Computed values

crystal & space group & case & method & result & observed \\
\hline
monoclinic Cd2MgO3 & Cc & (0 1 0)-oriented surface, thickness t = 5.2 Å & r²SCAN+rVV10 & theoretical minimum direct band gap 1.715 eV & - \\
orthorhombic IrAsTe & Pca2_1 & (0 1 0)-oriented surface, thickness t = 12.3 Å & rev-vdW-DF2 & theoretical minimum direct band gap 0.660 eV & - \\
CaHfS3 & Pnma & (100) surface, 3.5 Å film & HSE06 & theoretical minimum direct band gap 1.430 eV & - \\
triclinic Bi2ZnF12 & P-1 & sheet, 2 ML & BEEF-vdW & theoretical minimum direct band gap 2.513 eV & - \\
monoclinic NbBiO4 & C2/c & (0 1 0)-oriented surface, thickness t = 16.8 Å & HSE06 & theoretical minimum direct band gap 3.892 eV & bulk NbBiO4 (P-1): band gap 3.36 eV (powder, diffuse reflectance) \\
SrMgZn2F8 & Cmmm & (010) surface, 3.5 Å film & HSEsol & theoretical minimum direct band gap 5.722 eV & - \\
Sr2ZnWO6 & I4/m & - & r²SCAN+D3(BJ)-ATM & theoretical minimum direct band gap 3.638 eV & - \\
Cs2SnCl2At2 & I4/mmm & (100) surface, 11.1 Å film & r2SCAN & theoretical minimum direct band gap 2.276 eV & - \\
monoclinic Sn3HfS4Se4 & Cm & sheet, 1-layer & HSE06+D3 & theoretical minimum direct band gap 1.345 eV & - \\
tetragonal HgCd2S2Te & I-4m2 & (1 0 0)-oriented surface, thickness t = 8.6 Å & sX-LDA & theoretical minimum direct band gap 1.304 eV & - \\
monoclinic SnSe5 & C2/m & - & HSE06+D3 & theoretical minimum direct band gap 1.441 eV & - \\
hexagonal NaSe & P6_3/mmc & - & HSE06 & theoretical minimum direct band gap 1.473 eV & - \\
BaSnO3 & C2/c & - & HSE06 & theoretical minimum direct band gap 4.166 eV & BaSnO3 (Pm-3m): smallest direct gap 3.5 eV (single crystal, onset of direct absorption, approximate, ellipsometry) \\
monoclinic CuLaSrSe3 & P2_1/m & (0 1 0)-oriented surface, thickness t = 4.1 Å & HSE06 & theoretical minimum direct band gap 2.853 eV & - \\
tetragonal Ga4GeSb2Te & I-42m & (1 0 0)-oriented surface, thickness t = 9.0 Å & r2SCAN & theoretical minimum direct band gap 0.270 eV & - \\
hexagonal ZnKP & P6_3/mmc & (11-20)-oriented surface, thickness t = 8.1 Å & HISS & theoretical minimum direct band gap 2.307 eV & - \\
trigonal CdYCsBr6 & P312 & (11-20)-oriented surface, thickness t = 7.2 Å & HSE06 & theoretical minimum direct band gap 4.601 eV & - \\
monoclinic ordered Mg0.5Hg0.5Se & Cm & (0 1 0)-oriented surface, thickness t = 8.6 Å & HSE03 & theoretical minimum direct band gap 2.118 eV & - \\
orthorhombic Au2CsP & Cmcm & (0 1 0)-oriented surface, thickness t = 14.4 Å & HSE12 & theoretical minimum direct band gap 1.871 eV & - \\
orthorhombic SrN6 & Fddd & (0 1 0)-oriented surface, thickness t = 8.6 Å & HSE06 & theoretical minimum direct band gap 4.904 eV & - \\
cubic CoMnTiGe & F-43m & - & HSE03 & theoretical minimum direct band gap 1.290 eV & - \\
orthorhombic Al2SSe2 & Imm2 & (0 1 0)-oriented surface, thickness t = 11.3 Å & r2SCAN & theoretical minimum direct band gap 2.868 eV & - \\
monoclinic Mo3W2S6Se4 & Cm & sheet, 2 ML & HSE06+D3(BJ) & theoretical minimum direct band gap 2.001 eV; directional harmonic mean hole mass ⟨1/mh*⟩⁻¹ 1.029 mₑ & - \\
Ge3Si2C & P3m1 & (11-20) surface, 9.2 Å film & HSE06 & theoretical minimum direct band gap 0.506 eV & - \\